Calculated properties

Compound	Symmetry	experimental value	Theory	Atomic volume [Å^3/atom]
Bi3S2Sb3Te7	P1	-	rVV10	33
Ag2LiMgSc4	Amm2	-	r2SCAN meta-GGA	21
cubic perovskite CaH3Rb	-	volume 18.80 Å³/atom (diffraction)	DFT (PBEsol)	18
AlNaSi	P4/nmm	volume 21.03 Å³/atom (diffraction)	PET-OMAD-S (machine-learned potential)	21
AgGaHg2S2Se2	Cm	-	BEEF-vdW	27
CaP2Pd2Sr	Pmm2	-	HISS	21
Pd4Si2Sr	P42/mnm	-	r2SCAN meta-GGA	17
SiSbSe3	R-3	-	r²SCAN+D3(BJ)	26
In3Ni5	Cmmm	-	DFT (PBEsol)	14
Mg6SSe5	P31m	-	DFT (PBEsol)	25
Ga5NP4	I-4	-	MACE-MPA-0+D3(BJ) (machine-learned potential)	18
BiO8TaY2	I-4m2	-	DFT (PBEsol)	15